Calculated properties

DFT-PBEsol predicts that MgZnO2 (P3m1) has a V/N of 11.8 A^3/atom.

DFT-PBEsol predicts that LiAsSe₂ (No. 12) has a V/N of 20.5 A^3/atom. Experimentally, LiAsSe2 (Cc) has a volume of 21.74 Å³/atom (100 K, diffraction).

DFT-PBEsol predicts that A15 Nb₃Ge has a V/N of 16.9 A^3/atom. When it is measured, the volume is 17.25 Å³/atom (diffraction).

DFT-r2SCAN gives In5P4As (R3m) a V/N of 26.3 A^3/atom.

MACE-MPA-0 (machine-learned potential) predicts that Pd2TeS3 (P21) has a V/N of 18.9 A^3/atom.

PBE+D3(BJ) predicts that In₃GaSe₃S (No. 8) has a V/N of 27.1 A^3/atom.

DFT-PBE predicts that Y₂In₂Sc₄Al₃GaN₁₂ (No. 5) has a V/N of 11.6 A^3/atom.

DFT-PBEsol gives hexagonal Li₃Sb a V/N of 19.4 A^3/atom. When it is measured, the volume is 19.88 Å³/atom (diffraction).

PBEsol+D3(BJ) predicts that rock-salt RbH (No. 225) has a V/N of 24.6 A^3/atom. Experiment gives RbH (Fm-3m) a volume of 27.50 Å³/atom (diffraction).

SevenNet-0 (machine-learned potential) predicts that HfZrGe2O8 (I-4) has a V/N of 10.7 A^3/atom.

MACE-MPA-0 (machine-learned potential) predicts that NaLiTaNbS₆ (No. 146) has a V/N of 21.1 A^3/atom.

DFT-PBEsol predicts that SnSi2O6 (C222) has a V/N of 16.3 A^3/atom.

DFT-PBEsol gives rosiaite-type PbSb₂O₆ a V/N of 14.6 A^3/atom. In experiments on PbSb2O6 (P-31m), the volume is 14.49 Å³/atom (diffraction).

DFT (LDA) predicts that TaTi (No. 221) has a V/N of 16.3 A^3/atom.

PET-OMat-S+D3(BJ) (machine-learned potential) predicts that Ga₄SSe₃ (No. 8) has a V/N of 23.7 A^3/atom.

PET-OMat-S+D3(BJ) (machine-learned potential) gives Zn₂SO (No. 8) a V/N of 15.4 A^3/atom.

DFT (LDA) gives anti-CdCl2-type Cs₂O a V/N of 30.7 A^3/atom. When it is measured, the volume is 33.10 Å³/atom (diffraction).

PBE+D3(BJ) predicts that WSSe (No. 8) has a V/N of 18.7 A^3/atom.

DFT-PBE gives ScIn₃O₆ (No. 7) a V/N of 12.5 A^3/atom.

DFT-PBE gives Al₃GaP₂As₂ (No. 160) a V/N of 22.2 A^3/atom.

PBE+D3(BJ) predicts that AuHg₃O₂ (No. 51) has a V/N of 19.0 A^3/atom.

MACE-MPA-0 (machine-learned potential) gives TiAl (No. 47) a V/N of 16.6 A^3/atom.

PET-MAD-S 1.6 (machine-learned potential) gives Ag₆Cr₂O₈BrCl (No. 99) a V/N of 16.2 A^3/atom.

DFT-r2SCAN predicts that InGa2AlP4 (Amm2) has a V/N of 21.6 A^3/atom.